Calculated properties

Mo2SSe2Te (space group P3m1)
functional: HSE06
computed E$_{g}$ (direct): 1.036 eV

thallium titanium oxide Tl$_{2}$Ti$_{2}$O$_{7}$ (space group C2/m), at the lattice parameters of In$_{2}$Ti$_{2}$O$_{7}$
functional: r²SCAN
computed E$_{g}$ (direct): 2.617 eV

SrZrO3 (space group Cmcm), at 5 GPa
functional: GLLB-SC
computed E$_{g}$ (direct): 6.758 eV

Ga2SeS (space group R3m), +2% biaxial strain in the (0001) plane
functional: LDA
computed E$_{g}$ (direct): 0.609 eV

AgPbOBr (space group P4/nmm)
functional: r2SCAN+rVV10
computed E$_{g}$ (direct): 0.676 eV

CS$_{14}$ (space group R$\bar{3}$m), external pressure of 6 GPa
functional: PBEsol+D3(BJ)
computed E$_{g}$ (direct): 1.675 eV

Cd$_{2}$GeSiN$_{4}$ (space group I$\bar{4}$2m)
functional: r²SCAN
computed E$_{g}$ (direct): 1.022 eV

Sn (space group Cmcm), +1.5% biaxial strain in the (001) plane
functional: HSE06
remark: doubtful: the k-points may have missed a band edge, or a crossing of bands
computed E$_{g}$ (direct): 0.474 eV
lab value: unstrained Sn (α, Fd-3m): band gap = 0.0 eV (300 K)

Ga$_{3}$Se$_{2}$S (space group P3m1), external pressure of 8 GPa
functional: HSE06+D3
computed E$_{g}$ (direct): 2.166 eV

MgB$_{2}$GeO$_{6}$ (space group R$\bar{3}$)
functional: DD-PBE0
computed E$_{g}$ (direct): 8.125 eV
median of the optical transition energies: 15.77 eV

wurtzite ZnSe, -0.75% strain applied along the [1$\bar{1}$00] axis
functional: evGW0@r2SCAN
computed E$_{g}$ (direct): 2.724 eV
lab value: unstrained ZnSe (wurtzite, P63mc): band gap = 2.8 eV (300 K, direct)

Sc3AlO6 (space group R3)
functional: GW (G0W0@r2SCAN)
computed E$_{g}$ (direct): 7.018 eV
median of the optical transition energies: 10.88 eV

cesium scandium sulfide CsScS$_{2}$ (space group P6$_{3}$/mmc), external pressure of 1 GPa
functional: HSE06
computed E$_{g}$ (direct): 3.621 eV

cadmium mercury zinc telluride CdHgZnTe$_{3}$ (space group P3m1)
functional: LDA
remark: doubtful: the gap is so narrow that the bands may be crossed or inverted
computed E$_{g}$ (direct): 0.065 eV

Fe2As2N3Br3 (space group P1)
functional: HSE06
computed E$_{g}$ (direct): 1.028 eV
maximum site-projected spin moment: 3.754 Bohr magnetons

CuAlO2 (space group Pna21)
functional: HSE06
computed E$_{g}$ (direct): 1.925 eV

rock-salt NaF (space group Fm$\bar{3}$m), -1.6% isotropic strain within the (001) plane
functional: PBEsol+D3(BJ)
computed E$_{g}$ (direct): 6.559 eV
lab value: unstrained NaF (Fm-3m): band gap = 11.5 eV

C$_{9}$H$_{5}$N (space group P$\bar{1}$), +0.75% isotropic strain within the (001) plane
functional: HSE06+D3(BJ)
computed E$_{g}$ (direct): 3.901 eV
hole conductivity effective mass (directional harmonic mean): 2.789 m0

magnesium mercury zinc selenide MgHg$_{2}$Zn$_{3}$Se$_{6}$ (space group Cm)
functional: PBEsol
computed E$_{g}$ (direct): 0.278 eV

In$_{4}$NP$_{2}$As (space group P3m1)
functional: SCAN0
computed E$_{g}$ (direct): 0.762 eV

γ-GaSe (space group R3m), +2.4% strain applied along the [1$\bar{1}$00] axis
functional: r²SCAN
computed E$_{g}$ (direct): 1.254 eV
lab value: unstrained GaSe (R3m): band gap = 2.1 eV (Photoluminescence)

ordered Ga$_{0.625}$Al$_{0.375}$P (space group Amm2)
functional: r²SCAN
computed E$_{g}$ (direct): 1.904 eV

Ne (space group Im$\bar{3}$m), +3% isotropic strain within the (001) plane
functional: LDA
computed E$_{g}$ (direct): 11.98 eV
lab value: unstrained Ne (Fm-3m): band gap = 21.7 eV (exciton series limit in absorption and reflection)

WInO4 (space group P-3m1)
functional: r2SCAN+rVV10
computed E$_{g}$ (direct): 4.457 eV

ordered In$_{0.25}$Ga$_{0.75}$S (space group R3m), external pressure of 2 GPa
functional: HSE06+D3(BJ)
computed E$_{g}$ (direct): 2.238 eV

NaCl-type KH
functional: HSE06
computed E$_{g}$ (direct): 4.482 eV

YHBrI (space group P$\bar{3}$m1)
functional: GW (G0W0@HSE06)
computed E$_{g}$ (direct): 5.161 eV

alpha-Mg$_{2}$C$_{3}$, external pressure of 3 GPa
functional: r2SCAN+rVV10
computed E$_{g}$ (direct): 2.955 eV

thallium tin fluoride Tl$_{2}$SnF$_{6}$ (space group Fm$\bar{3}$m)
functional: MS2
computed E$_{g}$ (direct): 4.495 eV

lead tin magnesium telluride PbSnMgTe$_{3}$ (space group Imm2), +3% isotropic strain within the (100) plane
functional: GW (G0W0@HSE06)
computed E$_{g}$ (direct): 1.306 eV

lithium scandium bismuth oxide LiScBi$_{2}$O$_{6}$ (space group R3)
functional: revPBE0
computed E$_{g}$ (direct): 2.536 eV

RbIBr6 (space group P-1)
functional: RS-DDH
computed E$_{g}$ (direct): 3.432 eV